DFT results

hexagonal close-packed Mg, at a pressure of 0.5 GPa by DFT (PBEsol) => volumetric change -1.278 %
γ-MgAgSb by DFT (PBEsol) => volume per atom 23 A^3/atom [expt.: MgAgSb (I-4c2): volume 22.27 Å³/atom (diffraction)]
gray tin (Sn), under uniaxial strain of -0.8% in the [110] direction by SCAN => N(E) within ~0.2 eV of EF 0.079 states/eV per atom
SrGa2 [P6/mmm, no. 191] by DFT (PBE) => N(E) within ~0.2 eV of EF 0.426 states/eV per atom, mean carrier speed at the Fermi energy 5.523 10⁵ m/s
fluorite-type LaH2 [Fm-3m], +3% biaxial strain in the (001) plane by DFT (r2SCAN) (remark: without LO-TO splitting) => highest Γ-point phonon frequency 936 1/cm
rock-salt LaTe [Fm-3m], at 1.5 GPa by MACE-MPA-0 (machine-learned potential) => volume per atom 33 A^3/atom [expt.: LaTe (Fm-3m) at ambient pressure: volume 32.91 Å³/atom (diffraction)]
Al3NP2 [P3m1, no. 156], -1.6% equibiaxial strain in (11-20) by DFT (PBEsol) (remark: doubtful: the gap is so narrow that the bands may be crossed or inverted) => calculated E_gap 0.0 eV
rocksalt ZrC, +0.75% equibiaxial strain in (001) by BLYP (remark: doubtful) => Drude plasma energy ħω_p along the c axis 2.969 eV